DFT results

crystal, space group, case, theory, V/N [Å³/atom], experiment
orthorhombic aluminum niobate (AlNbO₄), Pmn2₁, -, PBE, 13.5, -
orthorhombic Sr₃ZrHfTiO₉, Amm2, "(100) biaxial strain, ε = -0.75%", r2SCAN, 13.3, -
trigonal MgZn₃O₄, P3m1, -, rigid-ion Morse (force field), 11.7, -
rhombohedral yttrium orthoaluminate (YAlO₃), R-3c, -, r2SCAN, 10.1, YAlO3 (P63/mmc): volume 12.34 Å³/atom (diffraction)
monoclinic zirconium disulfide (ZrS₂), P2₁/c, -, PBEsol, 19.9, -
tetragonal AgH₂N, I-4, at 2 GPa, optB88-vdW, 10.3, -
rhombohedral EuSrAsI, R3m, -, PBEsol, 32.6, -
CdSnSe2, P4mm, -, rev-vdW-DF2, 27.2, -
monoclinic CuAlCl₂Br₂, Cm, -, PET-MAD-S 1.6+D3(BJ) (machine-learned potential), 22.9, -
orthorhombic Nb₂CN, Imma, under uniaxial strain of -1% in the [100] direction, PBE, 11.0, -
CuO, Fm-3m, -, SevenNet-0 (machine-learned potential), 9.5, CuO (C2/c): volume 10.13 Å³/atom (diffraction)
tetragonal Al₂BiAs, P-4m2, -, SevenNet-l3i5 (machine-learned potential), 28.9, -
BiRuO3, R3c, -, SevenNet-l3i5 (machine-learned potential), 12.8, -
orthorhombic cadmium indium selenide (CdIn₂Se₄), Aem2, -, PBEsol, 28.1, -
HoGd2Cu4Ga4, C2/m, -, PBE+U, 18.6, -
rhombohedral Li₂BiSbO₆, R3, "(0001) biaxial strain, ε = -0.8%", PBEsol, 11.8, -
trigonal NiAs₂O₆, P-31m, "(0001) biaxial strain, ε = +1%", MACE-MPA-0 (machine-learned potential), 10.4, -
monoclinic ZrPtS₄, P2/c, at 2 GPa, PET-OMAD-S+D3(BJ) (machine-learned potential), 18.0, -
cubic LiRhPtBi, F-43m, at 3 GPa, PET-OMat-S (machine-learned potential), 16.5, -
tetragonal Ba₂SnTiO₆, P4/mmm, "(110) biaxial strain, ε = -3%", SevenNet-0 (machine-learned potential), 13.4, -
trigonal Al₄TeSeS₂, P3m1, "(0001) biaxial strain, ε = +0.5%", PBE+D3(BJ), 24.4, -
cubic SnGe, F-43m, -, r2SCAN, 28.7, -
tetragonal Y₂Sc₂AlN₅, I4/mmm, -, PET-OMAD-S (machine-learned potential), 12.1, -
rhombohedral SmLa, R-3m, -, SevenNet-0 (machine-learned potential), 35.6, -
monoclinic GaAl₇As₈, C2/m, under uniaxial strain of -2.25% in the [100] direction, PBEsol, 18.0, -
rhombohedral In₂TeSe, R3m, -, PET-OMat-S+D3(BJ) (machine-learned potential), 32.3, -
hexagonal Cu₂V₃S₆Te, P-62m, -, vdW-DF-cx, 16.4, -
Na3As, P63/mmc, -, RPBE, 26.8, volume 25.17 Å³/atom (diffraction)
RbAuO2, Cmcm, -, revPBE, 24.7, volume 20.89 Å³/atom (diffraction)
silver iodide-IV, -, "(001) biaxial strain, ε = +3%", SevenNet-0+D3(BJ) (machine-learned potential), 30.0, unstrained AgI (P6mm): volume 34.45 Å³/atom (diffraction)
trigonal Na₂VF₆, P-31m, -, PBE, 13.3, -
monoclinic Mg₂Bi₂O₇, C2/m, -, SevenNet-0 (machine-learned potential), 15.6, -